Computed values

formula; symmetry; system; theory; remark; result; experiment
NaLiZnTe₂; P3m1; +3% (0001) biaxial strain; mTASK; -; harmonic average of the effective mass of holes over crystal directions 0.584 m₀; -
YbPd₂Pt; P4/mmm; -0.8% (001) biaxial strain; SevenNet-0 (machine-learned potential); -; volume per atom 16.9 Å³/atom; -
V₂SSe₃; Pmm2; -; vdW-DF-C09; -; magnetic moment 0.30 μB per atom; -
Ga₅Al₃AsSb₇; Pmm2; -; r2SCAN meta-GGA; -; E_f -0.26 eV atom⁻¹; -
In₄S₃Se₂Te; Cm; -; HSE06+D3(BJ); -; DOS within ~0.2 eV of EF 0.086 states/eV per atom; -
AgAu₄Sn; F4̄3m; -; SevenNet-l3i5 (machine-learned potential); -; frequency of the lowest Γ-point optical mode (negative values denote imaginary frequencies) -39.76 cm-1; -
C₈H₆Br₄; P1̄; -; HSE06+D3(BJ); doubtful; electron effective mass 2.52 m₀; -
Si4CSn2Ge; P1; Cm order with 100% unlike pairs; HSE06 hybrid DFT; -; computed band-gap energy 0.00 eV; -
CoAu₂NiIn; P3m1; lattice fixed to that of CoAu₂AgIn; r2SCAN meta-GGA; -; "DOS within ~0.2 eV of EF 0.611 states/eV per atom; near-EF spin polarization -31.25 %; largest local magnetic moment (spin contribution) 1.957 μ_B"; -
Al₂InAs₃; Cmc2₁; -1.5% [001] uniaxial strain; MACE-MPA-0 (machine-learned potential); -; volume per atom 25.1 Å³/atom; -
BaCoNi₃O₈; R3̄m; -; HSE06 hybrid DFT; -; volume per atom 13.1 Å³/atom; -
ScSe₃; Cmcm; -; r²SCAN+D3(BJ); -; "a 3.786 Å; lattice constant b 23.40 Å; cell length c 3.786 Å; D_calc 5.582 g/cm³; average nearest-neighbour interatomic distance 2.737 Å"; -
HfTiS₄; C2/m; -; HSE06+D3(BJ); -; computed band-gap energy 1.13 eV; -
GeTe; Pmma; -; HSE06+D3(BJ); doubtful: it includes the strain energy of another functional's geometry; E_f 0.07 eV atom⁻¹; GeTe (R3m): formation enthalpy = -33.5 kJ/mol
Ga₅BP₄Sb₂; Pmm2; -; TM; doubtful: it includes the strain energy of another functional's geometry; E_f -0.08 eV atom⁻¹; -
fluorite-type SnO₂; -; -; DFT (PBEsol); -; volume per atom 11.0 Å³/atom; SnO2 (P42/mnm): volume = 11.97 Å³/atom (diffraction)